tetragonal MnCo3 (No. 123) / PBEsol / ⟨vF⟩ 2.118 10⁵ m/s / spin polarization around the Fermi energy -34.13 % / largest local magnetic moment (spin contribution) 2.949 μ_B [measured: Co0.75Mn0.25 (alloy, Fm-3m): ordered moment 0.6 μB (for Co, average moment)]
Ta3Sn (Pm-3m) / PBE (remark: doubtful) / ⟨vF⟩ 2.917 10⁵ m/s
Li2InSn (Fm-3m), at 4 GPa / LDA (remark: doubtful) / ⟨vF⟩ 11.68 10⁵ m/s
cubic Si (No. 221) / r2SCAN (remark: doubtful) / ⟨vF⟩ 13.83 10⁵ m/s
cubic Ca2LiGe (No. 216) / PBE (remark: doubtful) / ⟨vF⟩ 4.293 10⁵ m/s
RhNiCuAl (P4mm) / PBEsol (remark: doubtful) / ⟨vF⟩ 2.921 10⁵ m/s
NaCl-type AgF, -2.4% strain applied along the [001] axis / revPBE / ⟨vF⟩ 2.257 10⁵ m/s
B2 PdCu / revPBE / ⟨vF⟩ 3.879 10⁵ m/s
tetragonal CuS (No. 131), 20 GPa / LDA / ⟨vF⟩ 6.969 10⁵ m/s
rhombohedral InAlNSb (No. 160), -1% isotropic strain within the (0001) plane / r2SCAN (remark: doubtful) / ⟨vF⟩ 4.334 10⁵ m/s
AuAg3 (Cmmm) / PBE (remark: doubtful) / ⟨vF⟩ 11.44 10⁵ m/s
AgAl (R-3m), started as CuPt type / LDA (remark: doubtful) / ⟨vF⟩ 9.247 10⁵ m/s
Cu3Au-type PdCu3 / PBE (remark: doubtful) / ⟨vF⟩ 6.314 10⁵ m/s
tetragonal AgZn (No. 123), relaxed from Cmmm / PBE (remark: doubtful) / ⟨vF⟩ 14.10 10⁵ m/s
cubic Al (No. 229) / PBEsol+D3(BJ) (remark: doubtful) / ⟨vF⟩ 16.23 10⁵ m/s
Ru2GeSi (P4/mmm) / PBEsol (remark: doubtful) / ⟨vF⟩ 7.752 10⁵ m/s
rhombohedral GaBAsSb (No. 160), 1 GPa / SCAN (remark: doubtful) / ⟨vF⟩ 9.836 10⁵ m/s
L11 NiCu (R-3m) / vdW-DF2 / ⟨vF⟩ 3.327 10⁵ m/s / largest local magnetic moment (spin contribution) 0.206 μ_B
Ge2Si (I4/mmm) / r2SCAN / ⟨vF⟩ 11.81 10⁵ m/s
trigonal InSbNAs (No. 156), in the unit cell of InGaNAs / r2SCAN (remark: doubtful) / ⟨vF⟩ 4.848 10⁵ m/s
AgCuIn (P3m1) / PBEsol (remark: doubtful) / ⟨vF⟩ 9.879 10⁵ m/s
cubic FeCoAgPb (No. 216) / PBEsol / ⟨vF⟩ 2.945 10⁵ m/s / largest local magnetic moment (spin contribution) 2.877 μ_B
trigonal PtAl2 (No. 164) / revPBE (remark: doubtful) / ⟨vF⟩ 7.069 10⁵ m/s
L21 FeCo2Si / PBE / ⟨vF⟩ 3.655 10⁵ m/s / largest local magnetic moment (spin contribution) 3.016 μ_B [measured: ordered moment 2.6 μB (L2_1 full Heusler, for Fe, 300 K, XMCD at L2)]